First-principles data

[r²SCAN] PaPt3Ge [P4/nmm]: enthalpy of formation = -0.82 eV/atom
[VASP (PBEsol with hybrid band edges)] WSe2 doped to 10^18 cm⁻³ with tantalum and grown at 600 °C with the anion chemical potential a fraction 0.1 of the way from the anion-poor to the anion-rich limit: log₁₀(p/cm⁻³) = 17.27, acceptor depth = 0.158 eV, chemical-potential supersaturation = -0.826 eV
[r²SCAN] monoclinic Ir3YB2 [C2/m, monoclinic], (20-1) surface plane: WF = 4.25 eV
[r²SCAN] Si: silicon with 2 Sb added and 1 Si removed, in charge state +1, structure 6db6e7: E − E_initial = 0.01 eV
[HSE] K2TiS3 [C2/c]: theoretical bandgap = 2.12 eV
[GGA-PBE] +2%-strained surface with H3CO–Si(O)(O)–Si–OH dimers: energy cost of strain and steric crowding = 0.64 eV per dimer, IE = 4.01 eV
[GGA-PBE] KBaPt2 [Pmmn]: crystallographic density D_x = 7.44 g/cm3, energy of cohesion = 3.91 eV/atom, DOS at the Fermi level = 0.37 per eV per atom
[our DFT code (PBE-D4)] LAU-type SiGeO4 (235 K, 3 bar), Kr alone: intracrystalline transport barrier = 7.41 RT, common logarithm of the Henry constant in mmol per gram per bar = 2.44
[r²SCAN+rVV10] hexagonal BiBaLi [P6_3/mmc, hexagonal]: mean atomic volume = 33.0 Å³/atom
[r²SCAN+rVV10] hexagonal GaBaSi [P-6m2, hexagonal]: net magnetic moment μ = 0.00 μB/atom
[r²SCAN] triclinic Cd2Cs10O7 [P-1, triclinic]: net magnetic moment μ = 0.00 μB/atom
[r²SCAN] hexagonal MgYGeH [P-6m2, hexagonal]: net magnetic moment μ = 0.00 μB/atom
[r²SCAN] rhombohedral TaLiN2 [R-3m, rhombohedral]: mean atomic volume = 10.4 Å³/atom
[r²SCAN] LaPdSb [P63mc]: net magnetic moment μ = 0.00 μB/atom
[r²SCAN] Mo5SiB2 [I4/mcm]: enthalpy of formation = -0.43 eV/atom
[band alignment in G0W0 (on r²SCAN's bands)] Li2SnTeO6 [Pnn2], (010) surface: G0W0 ionization potential = 9.74 eV, G0W0 electron affinity of the most stable surface = 4.62 eV
[HSE] cubic Na3SbS4 [I-43m, cubic]: theoretical bandgap = 3.11 eV
[VASP (PBEsol)] AuGa2 (C1) phase at Ga richness 0.8: share of {100} facets = 0.388 %, area fraction of the dominant facets = 63.5 %, spread of work function values = 72 meV, average surface stress = 1.41 N/m
[vdW-DF-cx] orthorhombic YTeCl [Pmmn, orthorhombic]: enthalpy of formation = -1.86 eV/atom
[HSE] orthorhombic BC2N [Amm2, orthorhombic]: theoretical direct gap E_g^dir = 1.82 eV
[a hybrid's calculation of manganese's light (HSE06 ΔSCF on r²SCAN+U's structure, scaled to measurement)] Ca3Ti2O7 [Cmc21]: spectral position of the Mn(IV) ²E line = 1.76 eV
[HSE06+D3] InOCl [Pmmn]: theoretical bandgap = 4.08 eV
[r²SCAN] half-Heusler PdLuSb: mean atomic volume = 22.7 Å³/atom
[VASP (PBEsol with hybrid band edges)] AlAs doped to 10^19.83 cm⁻³ with beryllium and grown at 875 °C with the anion chemical potential a fraction 0.6 of the way from the anion-poor to the anion-rich limit: log₁₀(p/cm⁻³) = 18.63, acceptor depth = 0.0690 eV, chemical-potential supersaturation = 0.0320 eV
[our DFT code (r²SCAN)] GaSb doped to 10^19.27 cm⁻³ with zinc and grown at 400 °C with the anion chemical potential a fraction 0.5 of the way from the anion-poor to the anion-rich limit (remark: an upper limit): log10 of the compensating charge density in e/cm³ = 12
[r²SCAN+rVV10] NaAg2BiCl6 [R-3]: DOS effective mass of electrons m_de = 1.80 m_e, electron effective mass in the lightest direction = 0.86 m_e, maximum directional electron effective mass = 3.65 m_e, splitting between the lowest and next conduction bands at the conduction band minimum = 0.63 eV, valence-band DOS effective mass = 11.55 m_e, minimum eigenvalue of the hole effective-mass tensor = 4.70 m_e
[r²SCAN] baddeleyite-type NbON [P2_1/c, monoclinic], (111) surface plane: surface energy per unit area = 1.40 J/m²
[the study of a defect (r²SCAN+rVV10, against HSE06's band edges)] monoclinic VTaO5 [P2_1/c, monoclinic], H interstitial (H_i): E_f(H_i⁺) at the VBM referenced to H2(g) = -2.72 eV
[r²SCAN+rVV10] Bi2Hg5Si4F36 [P-3], (0001) surface: IE (semilocal DFT) = 10.69 eV, semilocal electron affinity χ = E_vac − E_C = 7.73 eV
[r²SCAN] rhombohedral MgLiF3 [R-3, rhombohedral]: mean atomic volume = 10.0 Å³/atom
[VASP (PBEsol, Makov-Payne)] four-coordinate vacancy with Zr and Al neighbors in Y2O3 (Δμ(O) = −2 eV): thermal depth of the first trapped electron = 1.86 eV, structural relaxation energy associated with the first electron = 0.860 eV, U_eff = 0.671 eV
[r²SCAN] β-MoSi2 [P6222]: theoretical bandgap = 0.16 eV